hexagonal MgCu$_{2}$ (P6/mmm); LDA (VWN); near-Fermi-level density of states (DOS, window half-width ≈ 0.2 eV): 0.336 states/eV per atom; mean magnitude of the group velocity on the Fermi surface: 10.35 10⁵ m/s
trigonal WAlN$_{2}$ (P3m1); r²SCAN; near-Fermi-level density of states (DOS, window half-width ≈ 0.2 eV): 0.651 states/eV per atom; mean magnitude of the group velocity on the Fermi surface: 2.420 10⁵ m/s
GaP, -0.8% biaxial strain in the (001) plane; PBE; V/N: 21.0 A^3/atom [experiment: unstrained GaP (F-43m): volume 20.24 Å³/atom (diffraction)]
Ti3Pt (Pm-3n); PET-OMAD-S (machine-learned potential); ΔE$_{f}$: -0.68 eV atom⁻¹
GaSb, +1.5% uniaxial strain along [111]; PBEsol; transverse sound velocity v$_{t}$ of the polycrystalline aggregate: 2.348 km s⁻¹; elastic Debye temperature θ$_{D}$: 253.1 K [experiment: unstrained GaSb (F-43m): transverse speed of sound 2.52 km/s; unstrained GaSb (zincblende, F-43m): Debye temperature 266 K (300 K)]
tetragonal GaBP$_{2}$ (P$\bar{4}$m2), +1% biaxial strain in the (001) plane; LDA; calculated energy band gap: 0.35 eV
ScAl2N3 (I-4m2); PBEsol; Voigt–Reuss–Hill shear modulus: 69.62 GPa; Young's modulus (Voigt–Reuss–Hill average): 184.9 GPa; C$_{11}$: 329.4 GPa; C$_{12}$: 57.50 GPa; C$_{13}$: 148.8 GPa
cubic ZrLi (Pm$\bar{3}$m), on the lattice of ZrRu; PBE; near-Fermi-level density of states (DOS, window half-width ≈ 0.2 eV): 0.985 states/eV per atom; mean magnitude of the group velocity on the Fermi surface: 3.398 10⁵ m/s
4H-Ag (P6$_{3}$/mmc), at 5 GPa; PBE+rVV10L; calculated energy band gap: 0.00 eV [experiment: Ag (phase not stated) at ambient pressure: band gap 0 eV (a metal, no gap)]
alpha-Ta2C (P-3m1), -3.6% biaxial strain in the (0001) plane; PET-MAD-S 1.6 (machine-learned potential); V/N: 13.2 A^3/atom [experiment: unstrained Ta2C (P-3m1): volume 13.77 Å³/atom (293 K, diffraction)]
half-Heusler LiZnP, -1.5% uniaxial strain along [001]; PBEsol (remark: doubtful); Tr(κ$_{L}$)/3 at room temperature: 10.17 W m⁻¹ K⁻¹; κ$_{L}$ along the c axis at room temperature: 10.11 W m⁻¹ K⁻¹; κ$_{l}$,avg (300 K, no isotope scattering): 10.39 W m⁻¹ K⁻¹
MgO, +4.5% shear strain between [001] and [110]; PBEsol; Poisson's ratio (Voigt–Reuss–Hill average): 0.188; longitudinal wave velocity of the polycrystalline aggregate: 9.515 km s⁻¹; transverse sound velocity v$_{t}$ of the polycrystalline aggregate: 5.899 km s⁻¹; elastic Debye temperature θ$_{D}$: 918.7 K [experiment: MgO (periclase, Fm-3m): longitudinal speed of sound 9.7 km/s (298 K, VRH aggregate from single-crystal moduli); unstrained MgO (Fm-3m): transverse speed of sound 5.963 km/s (polycrystal, 308 K, ultrasonic interferometry); unstrained MgO (periclase, Fm-3m): Debye temperature 942 K; unstrained MgO (rock salt, Fm-3m): Poisson's ratio 0.184 (293 K, Hill average of single-crystal constants, resonance)]
hcp Sc (P6$_{3}$/mmc); PBE; near-Fermi-level density of states (DOS, window half-width ≈ 0.2 eV): 2.023 states/eV per atom; mean magnitude of the group velocity on the Fermi surface: 2.257 10⁵ m/s
rhombohedral InAlO$_{3}$ (R3m), -0.5% biaxial strain in the (0001) plane; PBEsol; (0001) out-of-plane strain: 0.407 %
body-centered cubic Ta, +1.5% biaxial strain in the (001) plane; optB88-vdW; V/N: 18.4 A^3/atom [experiment: unstrained Ta (Im-3m): volume 18.01 Å³/atom (diffraction)]
fluorite CaF$_{2}$; PBEsol; CBM effective mass: 0.55 m_0